Simulation summary

Crystal, Space group, Case, experiment, Functional, Remark, Result
InC, #186, at the lattice parameters of InN, -, r2SCAN, without LO-TO splitting, top optical phonon 606 cm⁻¹
ZrTiSi2, #65, -, -, PBE, -, density of states within about 0.2 eV of the Fermi level 0.558 states/eV per atom
GaAlNP, #26, -, -, MACE-MPA-0 (machine-learned potential), -, volume 15 Å³ per atom
CuCoAl2, #225, -, -, PBE, -, volume 12 Å³ per atom
thortveitite-type Y2Si2O7, -, +1.5% (100) biaxial strain, "unstrained Y2Si2O7 (C2/m): volume 12.91 Å³/atom (100 K, diffraction)", PET-OMat-S (machine-learned potential), -, volume 14 Å³ per atom
VSnSe4, #164, +0.75% [11-20] uniaxial strain, -, PBE+D3(BJ), -, lattice constant a 3.648 Å; lattice constant c 11.62 Å; density 5.991 g/cm³; mean distance to the nearest neighbour 2.610 Å; shortest distance from Sn to its first shell of neighbours 2.680 Å; longest distance from Sn to its first shell of neighbours 2.685 Å
ReMoWS9, #156, -, -, r2SCAN, doubtful, density of states within about 0.4 eV of the Fermi level 0.457 states/eV per atom
GdPt5, P6/mmm, -, -, PBEsol, -, density 17.61 g/cm³; mean distance to the nearest neighbour 2.726 Å; lattice constant a 5.297 Å; lattice constant c 4.394 Å; mean distance from the Gd site to its 18 nearest neighbours 3.314 Å